- tetragonal cesium tetrafluoroaurate(III) (space group P4/mmm): LDA V/N 18.4 Å³/atom
- cubic SrNbF6 (strontium niobium fluoride) (space group Fm-3m): WC N(E) within ~0.2 eV of E_F 1.788 states/eV per atom
- triclinic Ge2Bi2Te5 (space group P1), P1 site ordering, fraction of unlike pairs = 56%: PBEsol ΔE_f -0.11 eV atom⁻¹; vs lab value: Ge2Bi2Te5 (P-3m1): formation enthalpy = -210 kJ/mol (powder, 298 K, EMF of concentration cells)
- orthorhombic HgMgSeTe (space group Pmm2), keeping the CdHgSeTe lattice: PBEsol average distance from each atom to its closest neighbor 2.688 Å, avg. NN distance at the Mg site (4 neighbors) 2.708 Å
- tetragonal AlIn4P3Sb2 (space group I-4m2): vdW-DF2 (remark: without LO-TO splitting) highest optical phonon frequency at Γ 302 cm⁻¹
- KLaNb2O6 (space group C2/m): SevenNet-l3i5+D3(BJ) (machine-learned potential) ΔE_f -2.56 eV atom⁻¹
- tetragonal Sc-Zr-Ta-Co compound Sc4ZrTaCo6 (space group I4/mmm): AM05 N(E) within ~0.4 eV of E_F 0.807 states/eV per atom, spin polarization P close to the Fermi level 6.40 %, highest spin moment of any atom 0.609 μB
- ZrTa2Fe3 (space group P4/mmm): PET-OMat-S (machine-learned potential) ΔE_f -0.18 eV atom⁻¹
- trigonal Cs3H2F (space group P-3m1): mTASK CBM effective mass 0.77 m_e
- Ir3B2 (space group Imma), -1% uniaxial strain along [001]: r2SCAN maximum first-shell Ir–neighbour separation r_max 2.315 Å, average lateral strain 0.284 %
- hexagonal Rh-Co-Pd compound RhCo6Pd (space group P-6m2): r2SCAN ΔE_f -0.01 eV atom⁻¹
- tetragonal Fe-Ni-Sn compound Fe2NiSn (space group P4/mmm): RPA@PBEsol (remark: doubtful: it includes the strain energy of another functional's geometry) ΔE_f -0.09 eV atom⁻¹
- TaRu5Si4 (space group P4/mmm): HSE06 ΔE_f -0.79 eV atom⁻¹
- triclinic CaMgO4 (calcium magnesium oxide) (space group P-1), P-1 site ordering, fraction of unlike pairs = 58%: TM (remark: doubtful: it includes the strain energy of another functional's geometry) ΔE_f -1.91 eV atom⁻¹
- tetragonal SrCuMnGe2 (strontium copper manganese germanide) (space group I-4m2): HSE06 (remark: without LO-TO splitting) highest optical phonon frequency at Γ 225 cm⁻¹
- monoclinic CsNaZnS2 (cesium sodium zinc sulfide) (space group C2/c): PBEsol V/N 25.8 Å³/atom